Calculated properties

Q: What does N12-SX give for MgBeZn2S4 [I-42m, tetragonal]?
A: The atomic volume is 19 Å^3/atom.

Task: estimate the HSE06 result for Sc6AlN7 [I4/mmm, tetragonal] (4.5 GPa).
Answer: calculated energy band gap 0.9 eV

Task: estimate the PBEsol result for TaFe4Hg [F-43m, cubic] (at the lattice parameters of TaFe4Zn).
Answer: calculated energy band gap 0.0 eV

Task: estimate the LDA result for Ge3Sn2SiN8 [Pm, monoclinic] (remark: doubtful: it includes the strain energy of another functional's geometry).
Answer: formation energy from the elements -0.4 eV/atom

Task: estimate the rev-vdW-DF2 result for GeSiC2 [R3m] (at 1.5 GPa).
Answer: atomic volume 12 Å^3/atom

Q: What does PBEsol+DMFT give for MoCr2AlC2 [P63/mmc]?
A: The maximum dynamically screened moment of a d shell in the paramagnetic state is 0.815 Bohr magnetons, the largest instantaneous d-shell magnetic moment is 2.106 Bohr magnetons and the quasiparticle mass renormalisation is 1.762.

Task: estimate the vdW-DF2 result for YCu2O4 [I41/a, tetragonal].
Answer: average DOS within approximately ±0.4 eV of the Fermi level 0.376 states/eV per atom, spin polarisation of the electronic states near the Fermi level 28.29 % and maximum atom-resolved spin moment 0.251 Bohr magnetons

Task: estimate the HSE06 result for KSmSe2 [R-3m].
Answer: magnetic moment per atom 1.2 μB per atom

Q: What does r2SCAN give for FeGa2 [Fddd, orthorhombic] (remark: doubtful: it includes the strain energy of another functional's geometry)?
A: The formation energy from the elements is 0.1 eV/atom.

Task: estimate the HSE12 result for C4H5N3O2 [P1, triclinic] (2 GPa).
Answer: calculated energy band gap 3.4 eV

Q: What does PBEsol give for Ag3P11 [Cm, monoclinic]?
A: The CBM effective mass is 0.46 m_e.

Q: What does PET-OMat-S (machine-learned potential) give for Ti3VSi2N2 [P-3m1] (remark: without LO-TO splitting)?
A: The maximum zone-center phonon frequency (no LO-TO splitting) is 578 cm-1.

Task: estimate the HISS result for MnFe8Pt3 [P2/m, monoclinic] (remark: not the ground state; doubtful: the cell isn't fully relaxed).
Answer: atomic volume 14 Å^3/atom

Q: What does PBEsol give for WMn2InB4 [Pmmm]?
A: The volumetric mass density is 9.577 g/cm3, the average nearest-neighbor distance is 1.997 Å, the lattice parameter a is 2.988 Å, the unit cell dimension b is 3.036 Å, the cell parameter along the c axis is 8.636 Å and the ⟨dNN⟩ (In site, 2-fold coordination) is 2.452 Å.

Task: estimate the r2SCAN+D3(BJ) result for WV2S2Se4 [P3m1, trigonal] (ferromagnetic).
Answer: maximum atom-resolved spin moment 1.095 Bohr magnetons

Task: estimate the PBEsol result for In4SiS4 [Cc, monoclinic].
Answer: atomic volume 24 Å^3/atom

Task: estimate the HSE06 result for Rb2CaMgSb2 [P-4m2].
Answer: calculated energy band gap 1.8 eV

Q: What does r2SCAN give for PtSbS [P213, cubic] (4 GPa)?
A: The lattice parameter a is 6.174 Å, the volumetric mass density is 9.848 g/cm3, the average nearest-neighbor distance is 2.523 Å, the minimum distance from Sb to its nearest neighbors is 2.517 Å, the maximum distance from Sb to its first-shell neighbors is 2.618 Å and the relative volume change is -3.265 %.
Experimentally, PtSbS (ullmannite-type cubic, P213) at ambient pressure has a = 6.174 Å (300 K, powder X-ray diffraction).

Task: estimate the r2SCAN result for YLuAg4O8 [I-4, tetragonal].
Answer: average DOS within approximately ±0.4 eV of the Fermi level 0.519 states/eV per atom

Q: What does PBE+U give for CuPdFeF6 [P42nm, tetragonal]?
A: The formation energy from the elements is -1.9 eV/atom.

Task: estimate the PET-OMat-S (machine-learned potential) result for ZrTa2Mo2C5 [C2/m, monoclinic] (remark: without LO-TO splitting).
Answer: maximum zone-center phonon frequency (no LO-TO splitting) 709 cm-1

Task: estimate the PET-MAD-S 1.6+D3(BJ) (machine-learned potential) result for Cs2PbHgCl6 [Fm-3m, cubic] (uniaxial [111] strain of -1.2%).
Answer: atomic volume 32 Å^3/atom

Task: estimate the PBEsol result for NiCo2Sn2 [Pmma].
Answer: volumetric mass density 9.447 g/cm3, average nearest-neighbor distance 2.503 Å, lattice parameter a 5.131 Å, unit cell dimension b 4.024 Å, cell parameter along the c axis 7.050 Å and mean distance between the Sn site and its first-shell neighbors 2.591 Å

Q: What does PBEsol give for TlGaO2 [Ima2]?
A: The atomic volume is 15 Å^3/atom.

Q: What does r2SCAN give for NiAg2 [C2/m] (at 16 GPa)?
A: The atomic volume is 14 Å^3/atom.

Task: estimate the MACE-MPA-0 (machine-learned potential) result for Mn2Mo2Cr3Ru [Pmmm, orthorhombic].
Answer: atomic volume 13 Å^3/atom

Task: estimate the r2SCAN+D3(BJ) result for SiCAs2 [Pmn21] (remark: doubtful: the result may have an error that comes from the set-up or the analysis).
Answer: mean distance between the As site and its first-shell neighbors 2.156 Å

Q: What does mBEEF give for Zr2Co2Li [Immm, orthorhombic] (remark: doubtful: the average over energy may be far from the value at the Fermi level itself, and can even change the other way)?
A: The average DOS within approximately ±0.2 eV of the Fermi level is 0.770 states/eV per atom.

Q: What does r2SCAN give for La3RuSn [Pm-3m]?
A: The formation energy from the elements is -0.6 eV/atom.

Q: What does PBEsol give for InGa2AlP2N2 [P2, monoclinic] (uniaxial [010] strain of -1%)?
A: The average DOS within approximately ±0.2 eV of the Fermi level is 0.074 states/eV per atom, the E_strain is 0.428 meV atom⁻¹ and the uniaxial normal stress (compression negative) is -0.849 GPa.

Task: estimate the MACE-MPA-0 (machine-learned potential) result for CsLaIn2Cl6 [R3, rhombohedral].
Answer: formation energy from the elements -1.8 eV/atom

Q: What does r2SCAN+rVV10 give for C12H4I4O2S4 [P-1, triclinic] (2 GPa)?
A: The atomic volume is 15 Å^3/atom.
In experiments on C12H4I4O2S4 (P-1) at ambient pressure, the volume is 17.76 Å³/atom (300 K, diffraction).